First-principles data

ordered Ba0.5Sr0.5TiO3 [R3m]
functional: HSEsol
calculated lowest direct band-gap energy E_dir: 3.511 eV
measured: Ba0.5Sr0.5TiO3 (alloy, Pm-3m): smallest direct gap 3.96 eV (film, optical transmittance)

L1₀-ordered AgAu
functional: DFT (PBE)
calculated Eg: 0.00 eV

Nb-Mo compound NbMo [Cmmm], shear strain of +3.6% between the [010] and [001] directions
functional: SCAN
near-Fermi-level density of states (DOS, window half-width ≈ 0.2 eV): 0.606 states/eV per atom
mean Fermi velocity ⟨vF⟩: 7.714 10⁵ m/s
ΔE vs. the undeformed cell: 8.536 meV per atom
τ: 4.415 GPa

lead zinc nitride (PbZn2N2) [P-3m1]
functional: PET-OMAD-S (machine-learned potential)
Voigt–Reuss–Hill shear modulus: 50.44 GPa
Young's modulus (Voigt–Reuss–Hill average): 132.0 GPa
elastic stiffness c11: 188.9 GPa
elastic stiffness c12: 80.10 GPa
elastic stiffness c13: 86.10 GPa
elastic stiffness c33: 157.1 GPa

KYHf2O6 [Fm-3m], on the lattice of KLaHf2O6
functional: DFT (PBE)
⟨dNN⟩: 2.242 Å
average Y-site bond length (12 nearest neighbors): 2.928 Å

SnGeSiS6 [Cc]
functional: DFT (PBE)
cell volume per atom: 25.8 Å³ per atom

ordered Al0.5Ga0.5Sb [P-4m2]
functional: PET-OMAD-S (machine-learned potential)
enthalpy of formation: -0.12 eV/atom

ordered EuS0.5Te0.5 [P4/mmm], uniaxial [001] strain of -1%
functional: DFT (PBEsol)
remark: doubtful
near-Fermi-level density of states (DOS, window half-width ≈ 0.2 eV): 0.069 states/eV per atom
spin polarization around the Fermi energy: 97.50 %

barium zirconium hafnium oxide (Ba3ZrHf2O9) [P4/mmm]
functional: SevenNet-l3i5 (machine-learned potential)
Voigt–Reuss–Hill shear modulus: 94.76 GPa
Young's modulus (Voigt–Reuss–Hill average): 236.1 GPa
Hill-averaged Poisson ratio: 0.246
polycrystalline P-wave velocity: 6.165 km s⁻¹
polycrystalline transverse sound velocity: 3.580 km s⁻¹
ΘD (elastic): 479.2 K

Li-Ir-Sn compound LiIr2Sn [Fm-3m]
functional: DFT (PBEsol)
calculated Eg: 0.00 eV

titanium palladium silicide (TiPdSi2) [Pmmm]
functional: DFT (PBEsol)
polycrystalline transverse sound velocity: 2.192 km s⁻¹
ΘD (elastic): 308.3 K

Bi2S3, sheet
functional: PBE+D4
conduction-band effective mass: 0.33 m0

lead magnesium sulfide (PbMg3S4) [R3m], under 1 GPa pressure
functional: DFT (PBE)
remark: doubtful
hole conductivity effective mass (directional harmonic mean): 2.221 m0

TiMo3S6Se2, sheet
functional: DFT (PBE)
remark: doubtful
valence band maximum below the vacuum level: 5.77 eV

B3P2As [I-4m2], uniaxial [100] strain of +1%
functional: GFN1-xTB (tight binding)
lowest zone-center optical phonon frequency (negative if imaginary): 190.9 cm⁻¹

ordered Hf0.4Ti0.6N [R-3m], ε_biax = +1% in the (0001) plane
functional: DFT (PBE)
unit-cell edge length a: 3.129 Å
lattice constant c: 37.47 Å
ρ_calc: 8.945 g/cm3
⟨dNN⟩: 2.187 Å
minimum first-shell distance around Ti: 2.160 Å
maximum first-shell Ti–neighbour separation r_max: 2.185 Å

cubic perovskite cesium germanium bromide
functional: GW (G0W0@LDA)
calculated Eg: 1.31 eV

TiTaAg2 [P4/mmm]
functional: PET-OMat-S (machine-learned potential)
cell volume per atom: 17.4 Å³ per atom

4H diamond (carbon)
functional: GFN1-xTB (tight binding)
cell volume per atom: 5.6 Å³ per atom
measured: C (Fd-3m): volume 5.67 Å³/atom (293 K, diffraction)

vanadium manganese nitride (VMnN) [I41md]
functional: DFT (PBE)
remark: doubtful
cell volume per atom: 10.2 Å³ per atom

barium copper telluride (Ba2CuTe3) [P-6], under 2 GPa pressure
functional: DFT (PBEsol)
unit-cell edge length a: 7.788 Å
lattice constant c: 4.939 Å
ρ_calc: 4.615 g/cm3
⟨dNN⟩: 2.726 Å
minimum first-shell distance around Cu: 2.444 Å
maximum first-shell Cu–neighbour separation r_max: 2.444 Å

Gd-Cu-Ga-Al compound GdCu4Ga4Al4 [I4/mmm]
functional: PBE+U
unit-cell edge length a: 8.783 Å
lattice constant c: 5.294 Å

SnWS3Se [P3m1], ε_biax = +2% in the (0001) plane
functional: r2SCAN meta-GGA
calculated Eg: 0.00 eV

ScSbTe3, 2D form
functional: DFT (PBEsol)
average in-plane Young's modulus Y2D: 57.54 N/m